Simulation summary

TiCu2Al (space group No. 194) | EAM (force field) | average volume per atom: 15.5 Å³ per atom; vs measured: TiCu2Al (Fm-3m): volume = 13.66 Å³/atom (diffraction)
CoMnVS4 (space group No. 8) | GGA-PBEsol | incompressibility: 130 GPa
BaSnO3 (11-20) surface (space group No. 148), d_slab = 11.4 Å | HSE | electron affinity: 2.37 eV; vs measured: BaSnO3 (Pm-3m): electron affinity = 3.91 eV
Cd4O2SeS (space group I-4) | MACE-MPA-0 (machine-learned potential) | formation energy per atom: -0.86 eV per atom
ZrCu2Ga (10-10) surface (space group No. 194), d_slab = 3.6 Å | LDA (remark: doubtful: it includes the strain energy of another functional's geometry) | γ_surf: 2.39 J/m2
K3LaBr6 (space group R-3), (11-20) surface, 8.2 Å film | r²SCAN | computed Eg^dir: 4.171 eV
Hf2ZrPd9 (space group P4/mmm), neutral Pd vacancy (site 4 of 4), 24-atom cell, from the pure elements | GGA-PBEsol | E_form: 2.44 eV
FrCrSe2 (11-20) surface (space group No. 166), d_slab = 5.8 Å | HSE | net spin moment: 0.75 μ_B/atom